## NbAl3 (space group P4/mmm)
r2SCAN+rVV10 results
V/N: 16.4 A^3/atom

## Br2HK (space group #166), -2.4% uniaxial strain along [1-100]
DFT-r2SCAN results
V/N: 36.2 A^3/atom

## AlO4W (space group #12), +2% biaxial strain in the (001) plane
PET-OMAD-S+D3(BJ) (machine-learned potential) results
V/N: 10.0 A^3/atom
experiment: unstrained AlO4W (C2/m): volume 9.78 Å³/atom (diffraction)

## BrCaNSr (space group #10)
rev-vdW-DF2 results
V/N: 22.8 A^3/atom

## C3Ti5V (space group #157)
DFT-PBEsol results
V/N: 12.4 A^3/atom

## In3Ir2Mg3Rh (space group #189)
DFT-r2SCAN results
V/N: 17.5 A^3/atom

## C6Si5Sn (space group #25)
HISS results
V/N: 10.9 A^3/atom

## Ge2Si (space group #225)
DFT-HSE06 results
remark: doubtful: it relaxed to a cell whose proportions differ from the given one's by over 8%
V/N: 19.4 A^3/atom